formula	symmetry	experimental value	functional	atomic volume [A^3/atom]
tetragonal MgNaN	P4/nmm	-	r²SCAN+rVV10	13.4
orthorhombic TlCsBr2	Amm2	-	r²SCAN+rVV10	38.2
orthorhombic PdNaCsC2	Pmm2	-	r2SCAN	26.3
GdF3	Pmmn	-	r2SCAN	12.0
trigonal gallium sesquioxide (Ga2O3)	P-3m1	Ga2O3 (C2/m): volume 10.44 Å³/atom (273 K, diffraction)	HSE06	11.3
BaPO3	P321	-	r2SCAN	17.4
orthorhombic Cd2Ca	Imma	-	r2SCAN	26.0
tetragonal PbCsClF2	P4mm	-	r2SCAN	27.8